| Crystal | Space group | Case | Theory | Result | experiment |
|---|---|---|---|---|---|
| rhombohedral Rb3ScCl6 | R-3 | - | DFT (PBEsol) | calculated band gap 4.2 eV | - |
| tetragonal Ti3MoCuNi | I4/mmm | - | EAM (force field) | shear modulus (VRH average) 54.56 GPa; E_Hill 143.8 GPa; maximum phonon frequency at Γ (simulation cell) 284.8 1/cm; Poisson's ratio νH in the Hill approximation 0.318; longitudinal wave velocity of the polycrystalline aggregate 5.579 km s⁻¹; transverse acoustic velocity vT in polycrystalline form 2.881 km s⁻¹ | - |
| rhombohedral ordered Ga0.25Al0.75N | R-3m | -3% biaxial strain in the (0001) plane, other dimensions held | MN15 | calculated direct band gap 8.052 eV | Ga0.25Al0.75N (alloy, wurtzite, P63mc): band gap 5.25 eV (film, 300 K, deep-UV photoluminescence) |
| rhombohedral ordered Cd0.4Zn0.6Se0.6Te0.4 | R3m | -0.5% biaxial strain in the (11-20) plane | DFT (r2SCAN) | lowest ω_opt(Γ) (< 0 if imaginary) 24.73 1/cm | - |
| monoclinic Ni4NbWAl6 | C2/m | - | HISS | D(E) averaged from about 0.4 eV below to about 0.4 eV above EF 0.339 states/eV per atom | - |
| tetragonal ordered MnFe2Al1.5In1.5 | I4/mmm | - | HISS | D(E) averaged from about 0.4 eV below to about 0.4 eV above EF 0.259 states/eV per atom; degree of spin polarisation around EF 1.22 %; highest spin magnetic moment among all atomic sites 4.415 μ_B | - |
| trigonal AuPt2 | P-3m1 | - | PET-OMAD-S (machine-learned potential) | bulk modulus K 230 GPa | - |
| trigonal Sc2O | P-3m1 | - | MACE-MPA-0 (machine-learned potential) | cell volume per atom 15 Å³/atom | - |